First-principles data

crystal & symmetry & case & theory & remark & cell volume per atom [Å³ per atom] & experiment \\
\hline
trigonal Mg2SrP2O8 & P-3 & - & PBEsol & - & 14.3 & - \\
orthorhombic Hg3K3Rb3Te2Se & Imm2 & under 3 GPa pressure & PBEsol & - & 30.4 & - \\
hexagonal CuAl & P6/mmm & - & EAM (force field) & - & 14.8 & CuAl (C2/m): volume 14.03 Å³/atom (diffraction) \\
Ba2AlNbO6 & Fm-3m & - & SevenNet-0 (machine-learned potential) & - & 13.2 & - \\
orthorhombic TlAgTe & Cmcm & - & MACE-MPA-0 (machine-learned potential) & doubtful: it relaxed to a cell whose proportions differ from the given one's by over 8% & 29.9 & TlAgTe (Pnma): volume 27.63 Å³/atom (diffraction) \\
Ba2AgCuBi2 & P-6m2 & - & PBEsol & - & 30.9 & - \\
orthorhombic CoLi3O4 & Cmmm & - & OFR2 & not the ground state & 7.9 & - \\
tetragonal PtBa3O4 & I4/mmm & (001) plane strained biaxially by -1% & PET-OMat-S+D3(BJ) (machine-learned potential) & - & 18.2 & - \\
tetragonal InZnRu6V4 & I4/mmm & - & SG4 & - & 13.7 & - \\
rhombohedral AlGaIn2As4 & R3m & - & HSE06 & - & 25.6 & - \\
monoclinic zirconium monosilicide (ZrSi) & P2_1/m & - & PET-MAD-S 1.6 (machine-learned potential) & - & 17.7 & ZrSi (Cmcm): volume 17.49 Å³/atom (diffraction) \\
hexagonal Rh2Cr & P6_3/mmc & - & SG4 & - & 12.8 & - \\
trigonal Zn5HgS3Se3 & P3m1 & - & Stillinger-Weber (force field) & - & 22.3 & - \\
orthorhombic AlB2P2As & Imm2 & (100) plane strained biaxially by -0.5% & PBEsol & - & 14.8 & - \\
monoclinic TiZr3P2S4 & Pm & - & rVV10 & - & 20.6 & - \\
monoclinic Ru2SrS4O2 & C2 & - & PBEsol & - & 18.2 & - \\
trigonal In3ZnLaBa & P3m1 & - & HSE06 & - & 30.1 & - \\
ZrTiSi2 & Amm2 & - & HSE06 & - & 16.1 & - \\
Pt2Cu5Ag & I4/mmm & - & HSE06 & - & 13.5 & - \\
orthorhombic VKTe3 & C222_1 & - & PBEsol & - & 29.4 & - \\
Sc2InN & R-3m & - & TM & - & 17.0 & - \\
tetragonal Si3CGe2 & I-4m2 & - & LDA & - & 16.6 & - \\
MoO3 & P6322 & - & LDA & - & 11.5 & MoO3 (Pnma): volume 12.69 Å³/atom (diffraction) \\
orthorhombic ordered Si0.25Ge0.75 & Cmcm & - & GFN1-xTB (tight binding) & - & 23.7 & - \\